Computed values

[HSE06+D3] O16 Pb15 Zn1 (space group No. 8): volume = 18.4 Å3/atom
[r2SCAN+rVV10] Cr1 Cu1 O3 S1 Sr2 (space group No. 129): volume = 14.4 Å3/atom
[HSEsol] As26 Ga27 N1 (space group No. 1): volume = 21.8 Å3/atom
[r2SCAN] As1 O5 V2 (space group No. 12): volume = 12.0 Å3/atom
[r2SCAN] ZrIrAl5 (space group P4/mmm): volume = 16.9 Å3/atom
[r2SCAN] Na1 O6 W1 Y1 Zn1 (space group No. 4): volume = 11.5 Å3/atom
[r2SCAN] Al3 Eu1 Pd2 (space group No. 191): volume = 18.3 Å3/atom [experimental value: volume 18.41 Å³/atom (diffraction)]
[r2SCAN+rVV10] SmRhBi (space group Pnma): volume = 22.8 Å3/atom
[PBEsol] YTaN2 (space group Pnma): volume = 12.3 Å3/atom
[HSE06] manganochromite (MnCr2O4): volume = 10.7 Å3/atom [experimental value: volume 10.72 Å³/atom (diffraction)]
[HSE06] reidite (ZrSiO4) (space group No. 88): volume = 9.8 Å3/atom [experimental value: volume 10.09 Å³/atom (diffraction)]
[r2SCAN] B1 Dy5 S4 (space group No. 87): volume = 20.8 Å3/atom